formula	space group	system	functional	result	experimental value
PdF2-type magnesium fluoride	-	-	r2SCAN meta-GGA	volume 10.0 Å³ per atom	MgF2 (P42/mnm): volume = 10.73 Å³/atom (diffraction)
TaNb11Si11B	Imm2	(121) surface	r2SCAN meta-GGA	surface energy 1.86 J/m²	-